First-principles data

CuMnO2 (space group C2/m) by optB88-vdW → cell parameter a 5.603 Å, length of lattice vector b 2.878 Å, c-axis length 5.926 Å, unit-cell angle β 103.84 °; vs measured: a = 5.592, b = 2.883, c = 5.892 Å (on the paper's own axes)